Calculated properties

Sr2ZrSnO6 [I4/m], +2% biaxial strain in the (110) plane by HSE06 → calculated minimum direct band gap 5.664 eV
ZnTe [F-43m], -0.75% biaxial strain in the (001) plane by HSE06 → calculated minimum direct band gap 1.987 eV [measured: unstrained ZnTe (F-43m): band gap 2.26 eV]
KTlTeCl6 [P4_2/mmc], at 3 GPa by optB88-vdW → calculated minimum direct band gap 2.219 eV
rutile-type SiO2 by GW (G₀W₀@PBE) → calculated minimum direct band gap 7.936 eV [measured: optical gap 8.75 eV (single crystal, 290 K, optical absorption threshold)]
GaAlSb2 [P-4m2] by PW91 → calculated minimum direct band gap 0.307 eV
WGeO4 [F-43m], at 1.5 GPa by HSE06 → calculated minimum direct band gap 3.933 eV
Ag2AlInTe4 [I-4], +1.6% biaxial strain in the (001) plane, other dimensions held by r²SCAN → calculated minimum direct band gap 0.958 eV
SrAl2HfO6 [Imm2], -3% uniaxial strain along [100] by HSE06@PBE → calculated minimum direct band gap 5.975 eV
Sc5InN6 [C2/m], -0.5% biaxial strain in the (100) plane by PW91 → calculated minimum direct band gap 1.224 eV
NaNbO3 [R3m] by GW (G₀W₀@PBE) → calculated minimum direct band gap 4.971 eV [measured: NaNbO3 (Pbcm): smallest direct gap 4.45 eV (295 K, spectroscopic ellipsometry)]
orthorhombic LaInO3 [Pnma], +2% biaxial strain in the (001) plane by PBE0@PBE → calculated minimum direct band gap 4.564 eV
ordered Ga0.2Al0.8P [Imm2] by PBE0@PBE → calculated minimum direct band gap 2.970 eV
YSc6InN8 [Cmmm] by PBEsol → calculated minimum direct band gap 0.397 eV
AlGa3Sb4 [P-43m], -1.2% uniaxial strain along [111] by r²SCAN → calculated minimum direct band gap 0.415 eV
ZnSnO2 [P4mm] by r²SCAN → calculated minimum direct band gap 2.062 eV
ZrTi2O6 [C222] by PBE0 → calculated minimum direct band gap 6.140 eV
ordered InGa0.5Al1.5PN2 [P1], +3.6% biaxial strain in the (001) plane by HSE06@PBE → calculated minimum direct band gap 1.780 eV
alpha-GaPO4 by rSCAN → calculated minimum direct band gap 5.133 eV [measured: band gap 7.1 eV]
ordered Ba0.5Sr0.5ZrO3 [Fm-3m], at 4 GPa by HSE06@PBE → calculated minimum direct band gap 5.196 eV
Ba4Zr2SnPbO12 [I4/mmm], +2.25% shear strain between [110] and [001] by HSEsol → calculated minimum direct band gap 2.647 eV
ScBN2 [R3m] by PBEsol → calculated minimum direct band gap 2.563 eV
Sc3LaO6 [R3], on the lattice of Sc3InO6 by GW (G₀W₀@PBEsol) → calculated minimum direct band gap 6.541 eV
alarsite (AlAsO4) by HSE06 → calculated minimum direct band gap 5.729 eV
ordered Al0.25Ga0.75P [P-43m], +1.2% biaxial strain in the (001) plane by HSE06@PBE → calculated minimum direct band gap 2.139 eV